{"compound": "coesite (SiO2)", "space_group": "C2/c", "method": "MACE-MPA-0+D3(BJ) (machine-learned potential)", "formation energy [eV/atom]": -2.99, "observed": "formation enthalpy = -907.7 kJ/mol, or -3.136 eV/atom (298.15 K, lead borate solution calorimetry against quartz)"}
{"compound": "Li6CSe", "space_group": "P-6m2, hexagonal", "method": "PET-MAD-S 1.6 (machine-learned potential)", "volume [Å³/atom]": 13.3}
{"compound": "ordered InTe0.25Se0.25S0.5", "space_group": "P3m1, trigonal", "method": "r2SCAN+D4", "volume [Å³/atom]": 29.7}
{"compound": "ordered In0.5Al0.5Sb0.5As0.5", "space_group": "Pmm2, orthorhombic", "method": "GGA-PBEsol", "density [g/cm³]": 4.944, "mean distance to the nearest neighbour [Å]": 2.581, "lattice constant a [Å]": 4.296, "lattice constant b [Å]": 4.338, "lattice constant c [Å]": 6.101, "mean distance from the Sb site to its 4 nearest neighbours [Å]": 2.710}
{"compound": "CdHgZn2Te4", "space_group": "I-4", "system": "+0.75% uniaxial strain along [110]", "method": "GGA-PBEsol", "calculated band gap [eV]": 0.46}
{"compound": "IrCo5", "space_group": "C2/m", "method": "GGA-PBEsol", "shortest distance from Ir to its first shell of neighbours [Å]": 2.519, "longest distance from Ir to its first shell of neighbours [Å]": 2.543}
{"compound": "NbZrCN", "space_group": "P4/mmm, tetragonal", "system": "under 16 GPa", "method": "r²SCAN", "density of states at the Fermi level [states/eV per atom]": 0.318, "mean Fermi velocity [10⁵ m/s]": 8.583}
{"compound": "ordered Sr0.5Ca0.5RuO3", "space_group": "I-42m, tetragonal", "system": "-1.5% [100] uniaxial strain", "method": "GGA-PBE", "net magnetic moment [μB/atom]": 0.38}
{"compound": "HfGeZr2S8", "space_group": "C222, orthorhombic", "method": "PET-MAD-S 1.6 (machine-learned potential)", "lowest optical phonon at the zone centre (negative if imaginary) [cm⁻¹]": -85.80}
{"compound": "antifluorite magnesium germanide", "system": "under 1 GPa", "method": "GGA-PBE", "volume [Å³/atom]": 22.5}
{"compound": "lithium strontium gallium phosphide LiSrGaP2", "space_group": "I-4m2, tetragonal", "system": "+1% [110] uniaxial strain", "method": "GGA-PBEsol", "remark": "without LO-TO splitting", "highest zone-center phonon frequency [cm-1]": 446}
{"compound": "ordered In0.5Al0.5N", "space_group": "Pmn21, orthorhombic", "method": "GGA-PBEsol", "volume [Å³/atom]": 12.7}
{"compound": "indium aluminum fluoride InAl2F9", "space_group": "P4/mmm, tetragonal", "method": "PET-MAD-S 1.6+D3(BJ) (machine-learned potential)", "shear modulus (Hill average) [GPa]": 52.87, "Young's modulus (Hill average) [GPa]": 137.9, "elastic constant C11 [GPa]": 287.2, "elastic constant C12 [GPa]": 35.34, "elastic constant C13 [GPa]": 30.21, "elastic constant C33 [GPa]": 293.1}
{"compound": "K-Ni-In compound KNi2In9", "space_group": "P6/mmm, hexagonal", "system": "(11-20) biaxial strain, ε = +1%", "method": "GGA-PBE", "density of states within about 0.4 eV of the Fermi level [states/eV per atom]": 0.341}
{"compound": "Al3P2As", "space_group": "P3m1", "method": "r²SCAN", "mean electron effective mass [m_e]": 0.33}
{"compound": "ordered AlP0.5Sb0.5", "space_group": "R3m, rhombohedral", "method": "r²SCAN", "remark": "without LO-TO splitting", "highest zone-center phonon frequency [cm-1]": 419}
{"compound": "strontium tin lead oxide Sr2SnPbO6", "space_group": "P4/mmm, tetragonal", "system": "under 2 GPa", "method": "GGA-PBE", "volume [Å³/atom]": 14.6}
{"compound": "lanthanum manganese silicide LaMn3Si2", "space_group": "P6/mmm, hexagonal", "system": "collinear AFM, moments changing sign from one (0001) plane to the next", "method": "WC", "remark": "doubtful: it includes the strain energy of another functional's geometry", "energy relative to the ferromagnetic start [meV per Mn atom]": 52.95}
{"compound": "aluminum indium nitride Al5InN6", "space_group": "P2/m, monoclinic", "method": "GGA-PBEsol", "remark": "doubtful", "mean electron effective mass [m_e]": 0.37}
{"compound": "zinc platinum selenide ZnPtSe2", "space_group": "P-3m1, trigonal", "method": "GGA-PBE", "lattice constant a [Å]": 4.143, "lattice constant c [Å]": 5.310, "density [g/cm³]": 8.803, "mean distance to the nearest neighbour [Å]": 2.664}
{"compound": "chromium disilicide", "space_group": "P6422, hexagonal", "system": "under biaxial strain of -2.25% in the (0001) plane, other dimensions fixed", "method": "GGA-PBEsol", "energy relative to the unstrained cell [meV/atom]": 20.42, "mean in-plane stress, positive in tension [GPa]": -13.26}
{"compound": "Fe-Co-Ni compound Fe5Co4Ni", "space_group": "P4/mmm, tetragonal", "method": "EAM (force field)", "remark": "without LO-TO splitting", "highest zone-center phonon frequency [cm-1]": 286}
{"compound": "zirconium niobium chromium nitride ZrNbCrN3", "space_group": "Imm2, orthorhombic", "system": "under biaxial strain of -2.25% in the (001) plane, other dimensions fixed", "method": "GGA-PBEsol", "net magnetic moment [μB/atom]": 0.32}
{"compound": "HfNbGe2", "space_group": "R-3m", "method": "PET-OMat-S (machine-learned potential)", "elastic constant C44 [GPa]": 91.30, "Poisson's ratio (Hill average)": 0.369, "longitudinal speed of sound in a polycrystal [km/s]": 4.499, "transverse speed of sound in a polycrystal [km/s]": 2.053, "elastic Debye temperature [K]": 257.5}